First-principles data

r²SCAN predicts that Sr2Pt3Si5 (Ibam) has a net magnetic moment of 0.0 μB per atom. G0W0 from r2SCAN predicts that chalcopyrite CdGeP2 (I-42d) has a least direct gap by G0W0 from r2SCAN of 1.65 eV and an excess of the least direct gap over the band gap by G0W0 from r2SCAN of 0.00 eV. Experiment gives CdGeP2 (I-42d) a band gap of 1.8 eV. r²SCAN gives a DyZnGa(0001) slab (P6_3/mmc) a surface energy of 1.4 J/m². r2SCAN+rVV10 gives wurtzite InAs (P63mc) a volume of 28 Å³ per atom. Experimentally, InAs (F-43m) has a volume of 27.79 Å³/atom (diffraction).